{"formula": "HfZrTaN3", "sg": "C2/c", "xc": "HSE06 hybrid DFT", "volume per atom [A^3/atom]": 11.3}
{"formula": "Cr2AlGaS6", "sg": "Cm", "xc": "rVV10", "volume per atom [A^3/atom]": 19.7}
{"formula": "BaLu2Se4", "sg": "Fd-3m", "xc": "DFT-LDA", "volume per atom [A^3/atom]": 30.8, "measured": "BaLu2Se4 (Pnma): volume 27.54 Å³/atom (293 K, diffraction)"}
{"formula": "Ga3AsSb2", "sg": "P3m1", "xc": "MACE-MPA-0 (machine-learned potential)", "volume per atom [A^3/atom]": 27.8}